DFT results

| compound | symmetry | case | theory | remark | result | experiment |
|---|---|---|---|---|---|---|
| LaRuFe2O6 (lanthanum ruthenium iron oxide) | R3 | - | GGA-PBE | doubtful | density 6.314 g/cm³; mean distance to the nearest neighbour 2.000 Å; lattice constant a 5.348 Å; lattice constant c 14.26 Å; mean distance from the La site to its 6 nearest neighbours 2.488 Å | - |
| Li-Mg-Pd-Au compound LiMgPdAu | F-43m | - | GGA-PBEsol | - | volume 15.7 Å³/atom | - |
| HInO2 | Pmn21 | uniaxial [001] strain of +3% | GGA-PBE | - | mean electron mass 0.24 m_e | - |
| SnPbZrTiO6 | Imm2 | - | PET-OMAD-S (machine-learned potential) | - | volume 13.3 Å³/atom | - |
| ZrTiO4 (zirconium titanium oxide) | Cmmm | uniaxial [001] strain of +3% | GW (G₀W₀@LDA) | - | calculated band gap 3.66 eV | unstrained ZrTiO4 (alloy, Pbcn): band gap = 3.65 eV (diffuse reflectance at room temperature) |
| WMoN (tungsten molybdenum nitride) | R3m | at a pressure of 1.5 GPa | GGA-PBEsol | - | density of states within about 0.2 eV of the Fermi level 0.545 states/eV per atom; mean Fermi velocity 4.067 10⁵ m/s | - |
| Ni | - | - | DFT-LDA | - | net moment 0.64 μB/atom | saturation moment per atom = 0.6 μB (fcc) |
| GaAlAs2 | P3m1 | - | GGA-PBEsol | without LO-TO splitting | top optical phonon 354 cm-1 | - |
| Sr4AlVO8 (strontium aluminum vanadium oxide) | C2/m | - | GGA-PBE | - | mean distance from the V site to its 6 nearest neighbours 1.896 Å | - |
| Ag | - | uniaxial [110] strain of +3% | r2SCAN meta-GGA | - | density of states within about 0.2 eV of the Fermi level 0.262 states/eV per atom; mean Fermi velocity 14.63 10⁵ m/s; uniaxial stress, positive in tension 0.834 GPa | - |
| cuprite Cu2O | - | +3% strain along the [111] axis, no transverse cell relaxation | GW (G₀W₀@PBE) | - | calculated band gap 1.14 eV | unstrained Cu2O (Pn-3m): band gap = 2.2 eV (0 K) |
| SrHfO3 (strontium hafnium oxide) | Imma | uniaxial [100] strain of -0.5% | GLLB-SC | - | calculated band gap 7.16 eV | unstrained SrHfO3 (cubic perovskite, Pm-3m): band gap = 6.1 eV |